First-principles data

Within PET-OMat-S+D3(BJ) (machine-learned potential), ScI3 (R-3) (-3% biaxial strain in the (0001) plane) is found to have an atomic volume of 35.4 A^3/atom.
L12 NbRh3 ((110) plane strained biaxially by +1.5%) was studied in r2SCAN, where its atomic volume equals 14.8 A^3/atom. When unstrained NbRh3 (Pm-3m) is measured, the volume is 14.34 Å³/atom (diffraction).